First-principles data

| compound | space group | system | functional | result | lab value |
|---|---|---|---|---|---|
| CsRbCd2Sb2 | P4mm | - | GGA-PBEsol | formation energy -0.40 eV per atom | - |
| Te₂As₂S | - | nanosheet | HSE06+D3 | electron affinity 3.79 eV | - |
| CrMoP2 | P-6m2 | 2 + 2 superlattice | HSE06 hybrid DFT | elastic Debye temperature 706.5 K | - |
| Sc₃TiNi₂ | P4/mmm | - | r2SCAN meta-GGA | density of states within about 0.4 eV of the Fermi level 0.986 states/eV per atom | - |
| CuInSeS | Pmm2 | 1:1 superlattice | MS2 | formation energy -0.43 eV per atom | - |
| ScAgCdP₂ | P3m1 | - | PET-OMat-S (machine-learned potential) | volume 19.6 Å³ per atom | - |
| cubic CaZrO3 | Pm-3m | - | HSE06 hybrid DFT | formation energy -3.24 eV per atom | CaZrO3 (Pnma): formation enthalpy = -1776 kJ/mol (powder, 298.15 K, hydrofluoric acid solution calorimetry) |
| LaFeGe | P4/nmm | - | AM05 | density of states within about 0.4 eV of the Fermi level 0.961 states/eV per atom | - |
| ZrIr₂Sn | Cmcm | - | PET-OMAD-S (machine-learned potential) | elastic Debye temperature 262.5 K | - |
| WPt2Pd2 | C2/m | - | EAM (force field) | volume 15.5 Å³ per atom | - |
| dizirconium silicide | P4/nmm | - | GGA-PBEsol | volume 19.0 Å³ per atom | Zr2Si (I4/mcm): volume = 19.29 Å³/atom (diffraction) |
| Co₂AsTe₂ | - | nanosheet, parallel bilayer, Te-on-Co stacking | HISS+SOC | calculated band gap 0.00 eV | - |
| Al₂SeSCl₂ | Pm | - | PBEsol+D3 | onset of strong absorption (10 per μm) 4.282 eV; reflectance at 589 nm 13.91 %; refractive index at 589 nm 2.190; extinction coefficient at 589 nm 0.000; refractive index at 193 nm 1.911; extinction coefficient at 193 nm 1.461 | - |
| TaMnO₂F₄ | P4/mmm | 1:1 superlattice | GGA-PBEsol | formation energy -2.53 eV per atom | - |
| CdPbZr₆ | P4/nmm | 2:2 superlattice | r2SCAN meta-GGA | volume 22.7 Å³ per atom | - |
| silicon disulfide | - | nanosheet, bilayer, 180° twist, S on top of S | MS1 | electron affinity 4.73 eV | - |
| Pt₂Al | I4/mmm | - | vdW-DF-cx | volume 14.5 Å³ per atom | - |
| Cu2AlGaO4 | P2/c | 2 + 2 superlattice | GGA-PBEsol | bulk modulus 174 GPa | - |
| Zr₂Ti₂IrCu | Pmm2 | 2:2 superlattice | GGA-PBEsol | formation energy -0.34 eV per atom | - |
| SiGeS4 | P-3m1 | 1 + 1 superlattice | SCAN | hole mass (harmonic mean over directions) 0.512 m_e | - |
| TaCo₂ | Cmmm | - | PET-OMat-S (machine-learned potential) | formation energy -0.22 eV per atom | - |
| NaLaNiCuAs₂ | P3m1 | 1:1 superlattice | GGA-PBEsol | bulk modulus 55 GPa | - |
| HfZrGe₄ | C2/m | 2:2 superlattice | r2SCAN meta-GGA | formation energy -0.56 eV per atom | - |
| SiGe | P2₁ | 2:2 superlattice | HSE06 hybrid DFT | median energy of the optical transitions 3.377 eV | - |
| niobium diarsenide | C2/m | - | GGA-PBEsol | volume 17.7 Å³ per atom | volume = 18.01 Å³/atom (295 K, diffraction) |
| Cu₃FeSe₄ | P-43m | - | GGA-PBEsol | lattice constant a 5.435 Å; density 5.816 g/cm³; mean distance to the nearest neighbour 2.361 Å; mean distance from Se to its 4 nearest neighbours 2.363 Å | - |
| Ta₅Ru | C2/m | - | GGA-PBEsol | formation energy -0.19 eV per atom | - |
| Ni₃Pd₃Sn₂ | P2₁/m | 2:2 superlattice | MACE-MPA-0 (machine-learned potential) | formation energy -0.30 eV per atom | - |
| Ni₂Pd₂Si | Cmm2 | 2:2 superlattice | r2SCAN meta-GGA | density 8.882 g/cm³; mean distance to the nearest neighbour 2.313 Å; lattice constant a 3.828 Å; lattice constant b 9.640 Å; lattice constant c 7.261 Å; mean distance from Pd to its 2 nearest neighbours 2.385 Å | - |
| SnSi4C | Cm | - | HSE06 hybrid DFT | density of states within about 0.4 eV of the Fermi level 0.101 states/eV per atom | - |
| silver indium selenide | Pmn2₁ | - | r2SCAN meta-GGA | density of states within about 0.4 eV of the Fermi level 0.068 states/eV per atom | - |
| LiLaCu₂P₂ | P-3m1 | - | GGA-PBEsol | volume 15.6 Å³ per atom | - |